| Crystal | Symmetry | System | Method | Remark | Result | experiment |
|---|---|---|---|---|---|---|
| RuTi2C2N | P-3m1 | - | r2SCAN meta-GGA | - | lowest optical phonon at the zone centre (negative if imaginary) -56.07 cm⁻¹ | - |
| In2ScAlN4 | No. 119 | - | DFT (PBEsol) | - | lowest optical phonon at the zone centre (negative if imaginary) -164.0 cm⁻¹ | - |
| rock salt PbSe | No. 225 | uniaxial strain ε = -1% along [001] | DFT-LDA | - | energy relative to the unstrained cell 1.285 meV/atom; uniaxial stress, positive in tension -1.552 GPa | - |
| AlBNSb | R3m | - | SCAN | doubtful: it includes the strain energy of another functional's geometry | formation energy -0.3 eV/atom | - |
| BAlN2 | No. 160 | - | DFT (PBE) | doubtful | hole mass (harmonic mean over directions) 0.701 m_e | - |
| GaAuSc | No. 186 | - | r2SCAN meta-GGA | - | formation energy -0.8 eV/atom | - |
| AlInP2 | No. 115 | uniaxial strain ε = -0.8% along [110] | HSE06 hybrid DFT | - | computed smallest direct gap 2.519 eV | In0.5Al0.5P (zincblende random alloy, F-43m): smallest direct gap = 2.6 eV (film, low-temperature optical absorption) |
| zinc blende GaP | - | under biaxial strain of +1.6% in the (001) plane | PET-OMAD-S (machine-learned potential) | - | volume 20 Å³/atom | unstrained GaP (F-43m): volume = 20.24 Å³/atom (diffraction) |
| Ti2MoB6 | R-3m | - | DFT (PBEsol) | - | density of states within about 0.4 eV of the Fermi level 0.280 states/eV per atom; shear modulus (Hill average) 250.3 GPa; Young's modulus (Hill average) 582.4 GPa; highest zone-centre vibration of the computed cell 896.1 cm⁻¹; energy of mixing from MoB2 and TiB2 in the P6/mmm structure -41.35 meV/atom; Poisson's ratio (Hill average) 0.163 | - |
| rock-salt SnTe | Fm-3m | - | PET-OMAD-S (machine-learned potential) | - | volume 31 Å³/atom | volume = 31.11 Å³/atom (diffraction) |
| face-centered cubic Ir | - | 4 GPa | GFN1-xTB (tight binding) | - | volume 15 Å³/atom | Ir (Fm-3m) at ambient pressure: volume = 14.15 Å³/atom (diffraction) |
| Ga2Au | No. 225 | - | r2SCAN meta-GGA | - | volume 19 Å³/atom | volume = 18.57 Å³/atom (diffraction) |